Calculated properties

AgMg2GaTe4 [I-42m] | hybrid DFT (HSE06) | calculated least direct gap: 2.18 eV
trigonal BaCu$_2$GeS$_4$ [P3$_1$21, No. 152] | hybrid DFT (HSE06) | calculated least direct gap: 2.37 eV [experimental value: band gap 2.49 eV (UV-vis diffuse reflectance)]